Computed values

Sn₂Al₃PtCa₃ (P6̄2m, no. 189); TM; computed bandgap: 0.00 eV
In₅CoY (P4/mmm, no. 123); PBEsol; computed bandgap: 0.00 eV
InGa₄Sb₅ (Imm2, no. 44); r2SCAN0; computed bandgap: 1.49 eV
Mo2Al3 (Fdd2), on the lattice of Nb2Al3; HSE06; computed bandgap: 0.00 eV
BiInS3 (R-3); HSE06; computed bandgap: 1.92 eV; vs observed: BiInS3 (Pnma): band gap 1.3 eV (film, 500 nm, optical absorption)
BaAl2O4 (C2); DD-RSH-CAM; computed bandgap: 7.79 eV; vs observed: BaAl2O4 (P63): optical gap 6.5 eV (roughly, at 10 K, by ultraviolet excitation spectroscopy, on a powder)
B₇P₂N₃Sb₂ (R3m, no. 160); HSE06; computed bandgap: 0.00 eV
AlIn₂N₃ (P3̄m1, no. 164), -2.4% biaxial strain in (0001), no Poisson relaxation; r2SCAN; computed bandgap: 1.94 eV
ZrGeO₄ (Cmmm, no. 65), uniaxially strained by -0.75% along [100]; HSE06; computed bandgap: 3.11 eV
PbGaZn₂Li (I4̄m2, no. 119); HSE06; computed bandgap: 0.00 eV
Mg₂SiO₄ (I4̄2d, no. 122); HSE06; computed bandgap: 6.33 eV; vs observed: Mg2SiO4 (forsterite, Pnma): band gap 8.8 eV
Ge₅SiN₈ (F4̄3m, no. 216), -0.75% isotropic strain within the (111) plane; HSE12s; computed bandgap: 3.47 eV
SnPbS4 (P3m1), 2 + 2 superlattice; LDA; computed bandgap: 0.43 eV
TlAgSe (Pnma, no. 62), -2.4% isotropic strain within the (010) plane; vdW-DF3-opt2; computed bandgap: 0.44 eV
Ti₂TaC (P6₃/mmc, no. 194); HSE06; computed bandgap: 0.00 eV
NiScAs (F4̄3m, no. 216), -1.5% isotropic strain within the (001) plane; HSE06; computed bandgap: 0.67 eV
GaYO₂S (P4mm, no. 99); HSE06; computed bandgap: 3.26 eV
RbAlPH (P63mc), -3% biaxial strain in the (0001) plane; PBEsol; computed bandgap: 1.89 eV
Sc₆Mg₂O (Fm3̄m, no. 225); HSE06; computed bandgap: 0.00 eV
Li₂BF₅ (I4₁/amd, no. 141); DSH; computed bandgap: 14.74 eV
SnNb₂Sc₂Ge (Imma, no. 74); HSE06; computed bandgap: 0.00 eV
BeSe (P4₂/mnm, no. 136), uniaxially strained by +1% along [001]; HSE06; computed bandgap: 3.75 eV; vs observed: unstrained BeSe (F-43m): band gap 4.2 eV
MnCo2Ge (Fm-3m), -1.5% biaxial strain in the (001) plane; PBEsol; computed bandgap: 0.00 eV; vs observed: unstrained MnCo2Ge (L21 Heusler, Fm-3m): band gap 0 eV (metallic, no gap)
GaPt₂Sc (I4̄m2, no. 119); HISS; computed bandgap: 0.00 eV